Computed values

Compound; Space group; Case; expt.; Method; Result
(100)-oriented YTiNbIr₂ surface; I4̄m2; 6.5-Å-thick slab; -; r²SCAN; "mean NN distance 2.602 Å; height difference between the highest and lowest nuclei in the film 4.409 Å; minimum nearest-neighbour distance 2.384 Å"
manganese gallium selenide; I4̄; -; band gap 2.5 eV (single crystal, 298 K, optical absorption edge), ordered moment 4.8 μB (for Mn, neutron powder diffraction at 4.2 and 3 K); HSE; "calculated max. energy gap near EF 2.476 eV; calculated gap between the highest occupied and lowest unoccupied levels 2.476 eV; highest spin moment of any atom 4.478 μB"
La₆In₂CO; Fm3̄m; -; -; r²SCAN+SOC; DOS near EF (about ±0.4 eV) 0.511 states/eV per atom
Zn4SeSTe2; I-4; -; -; GGA-PBEsol; volume per atom 24.1 Å³ per atom
MgAu6; P4/mmm; neutral Mg vacancy, 28-atom cell; -; r²SCAN+SOC; DOS near EF (about ±0.4 eV) 0.262 states/eV per atom
Pb3SnS4; P21/m; -; -; HSE; "calculated max. energy gap near EF 1.177 eV; calculated gap between the highest occupied and lowest unoccupied levels 1.177 eV"
(101̄0)-oriented Pb₅CdS₆ surface; P3̄m1; 10.7-Å-thick slab; -; MS-PBEl; electron affinity 3.76 eV
CdHg2SeTe2; Imm2; -; -; GGA-PBEsol; "shear modulus (VRH average) 14.10 GPa; aggregate Young's modulus Y (VRH) 38.28 GPa; polycrystalline Poisson's ratio ν (Hill average) 0.357; longitudinal wave speed cL in a polycrystal 2.959 km/s; transverse sound velocity vt of the polycrystalline aggregate 1.395 km/s; Debye temperature from elastic constants 146.7 K"
ZrTiS₄; P2/m; sheet, 2-layer-thick film; -; HSE06+D3; "mean NN distance 2.448 Å; out-of-plane distance between the outermost atoms 8.856 Å; mean interlayer distance 5.973 Å"
HfNiAuAl; P3̄m1; Sc atom occupying a Hf lattice site, site fraction 1/8; -; HSE12s; DOS near EF (about ±0.4 eV) 0.335 states/eV per atom
NbVAu; Cmmm; -; -; TPSS; DOS near EF (about ±0.4 eV) 0.790 states/eV per atom
Sr₂ScPt₄Zn₃; C222; -; -; HSE; DOS near EF (about ±0.4 eV) 0.354 states/eV per atom
(112̄0)-oriented LaFe surface; R3̄m; 7.9-Å-thick slab; -; WC; net spin moment 0.52 μ_B/atom
B6As5Sb; Pm; neutral As vacancy (site 4 of 5), 48-atom cell; -; r²SCAN+D3(BJ)-ATM; "net spin magnetic moment per cell 1 μB; highest spin moment of any atom 0.254 μB"
Sn; Cmcm; -; "Sn (I41/amd): shear modulus 20.8 GPa (polycrystal, rolled), Poisson's ratio 0.33 (293 K, annealed), longitudinal speed of sound 3.32 km/s (293 K, isotropic solid), transverse speed of sound 1.61 km/s; Sn (phase not stated): microindentation hardness 7.1 kgf/mm² (projected-area hardness from both Knoop diagonals, 0.98 N load, high-purity metal, Knoop indenter); Sn (β (tetragonal), I41/amd): Young's modulus 44 GPa"; PET-OMat-S (machine-learned potential); "shear modulus (VRH average) 15.78 GPa; aggregate Young's modulus Y (VRH) 40.42 GPa; polycrystalline Poisson's ratio ν (Hill average) 0.280; Vickers hardness (empirical model) 2.383 GPa; longitudinal wave speed cL in a polycrystal 3.238 km/s; transverse sound velocity vt of the polycrystalline aggregate 1.789 km/s"
BaMnFeAs2; I-4m2; Cu substituting for Mn, 1 in 5; -; r²SCAN; substitutional energy 0.30 eV
La₃Au₃Sb₄; I4̄3d; Zn atom occupying an Au lattice site, site fraction 1/12; -; r²SCAN; "unit cell dimension a 10.21 Å; average distance from the dopant site to its 8 nearest neighbors 2.973 Å; atomic volume change ΔΩ/Ω0 -0.195 %"
Nb4Pt; Fmmm; (100) surface, 6.9 Å film; -; HSE; calculated band gap 0.00 eV
ZrTiSe₂Te₂; P3m1; -; -; r²SCAN+D3(BJ); DOS near EF (about ±0.4 eV) 0.340 states/eV per atom
Ru₂GeSi; P2₁; -; -; GGA-PBEsol; ΔEf -0.49 eV per atom
fergusonite yttrium niobate; C2/c; In atom occupying a Nb lattice site, site fraction 1/4; -; r²SCAN; substitutional energy 8.88 eV
ZrTaC₂; -; (010) film, roughly 9 Å in thickness, outermost Ta sites occupied by W; -; GGA-PBEsol; DOS near EF (about ±0.2 eV) 0.297 states/eV per atom
Ti3V2N4; C2/m; -; -; GGA-PBEsol; lowest zone-center optical phonon frequency (negative if imaginary) 191.0 1/cm
ZrTeSe₄; C2/m; sheet, 1-layer-thick film; -; r²SCAN+rVV10; calculated lowest direct bandgap 1.209 eV